Calculated properties

[PBEsol] CdHgZn6Te8 (Cm): volume per atom = 29.5 A^3/atom
[HSE06+D3] ZrTiSe2H2Br2 (R3m): volume per atom = 18.0 A^3/atom
[r2SCAN] PtGa2SnO6 (R3): volume per atom = 11.2 A^3/atom
[BEEF-vdW] La3Rh2InGa2 (Amm2): volume per atom = 24.9 A^3/atom
[r2SCAN] MgHgTe2 (Pmn2_1), +0.75% [010] uniaxial strain: volume per atom = 34.7 A^3/atom
[rev-vdW-DF2] MgCd2SnSe4 (Imm2): volume per atom = 27.5 A^3/atom
[AM05] Ta6FeBi2 (P-62m): volume per atom = 18.3 A^3/atom
[r2SCAN] Sr2PbS3 (Immm): volume per atom = 27.3 A^3/atom
[PBEsol] Mn6ZnSnN2 (P4/mmm): volume per atom = 10.8 A^3/atom
[r2SCAN] CeFe2Zn3 (P6/mmm) (remark: doubtful): volume per atom = 16.3 A^3/atom
[MACE-MPA-0+D3(BJ) (machine-learned potential)] C2N2S2Se (Pnma), ε_biax = +2.4% in the (001) plane: volume per atom = 20.3 A^3/atom; vs measured: unstrained C2N2S2Se (Pnma): volume = 20.39 Å³/atom (diffraction)
[MS-PBEl] PtNiAl2 (I-4m2): volume per atom = 13.2 A^3/atom
[PET-MAD-S 1.6 (machine-learned potential)] Sr2Pd3O5 (Cmmm), under an applied pressure of 15 GPa: volume per atom = 12.4 A^3/atom
[rev-vdW-DF2] SeTe (C2/m), -1% biaxial strain in the (001) plane: volume per atom = 30.3 A^3/atom
[MACE-MPA-0+D3(BJ) (machine-learned potential)] ScAl2Ga2N5 (I-4m2): volume per atom = 11.6 A^3/atom
[PBEsol] Sn3PbTe4 (Pm-3m), under an applied pressure of 6 GPa: volume per atom = 28.6 A^3/atom
[MS-PBEl] Sr6TaO8 (Fm-3m), ε_biax = -2% in the (001) plane: volume per atom = 17.7 A^3/atom
[SevenNet-l3i5 (machine-learned potential)] Bi3RuAl2O9 (P-3m1): volume per atom = 11.4 A^3/atom
[SevenNet-0 (machine-learned potential)] Sc6IrCo5 (Cmmm): volume per atom = 15.6 A^3/atom
[rev-vdW-DF2] BiSbP2Te6 (Cm): volume per atom = 30.5 A^3/atom
[PBEsol] KNaBeGeCl6 (R3), ε_biax = +2% in the (0001) plane: volume per atom = 27.4 A^3/atom
[r2SCAN] ZrPd8 (I4/mmm): volume per atom = 15.5 A^3/atom
[SevenNet-l3i5 (machine-learned potential)] Au2SnSb (P4/mmm): volume per atom = 24.3 A^3/atom
[PBEsol] LiCoN (Pmn21): volume per atom = 9.3 A^3/atom
[r2SCAN] CsICl6 (R-3): volume per atom = 31.4 A^3/atom
[r2SCAN] Sc4RuFe (I422), under an applied pressure of 4 GPa: volume per atom = 18.4 A^3/atom
[PBEsol] Sr3Cd2Sn2 (Immm): volume per atom = 32.0 A^3/atom
[HSE06] Zr2PtSiGe (I4/m): volume per atom = 17.2 A^3/atom
[PBEsol] Ba2FeF6 (I4/mmm), AFM, alternating (001) planes: volume per atom = 15.1 A^3/atom
[r2SCAN] SrCaMg2Ag4 (Pmm2): volume per atom = 24.4 A^3/atom
[HSE06] NpPSe (P4/nmm): volume per atom = 20.9 A^3/atom
[rVV10] C6Br6 (P2_1/c), ε_biax = -0.75% in the (100) plane: volume per atom = 20.4 A^3/atom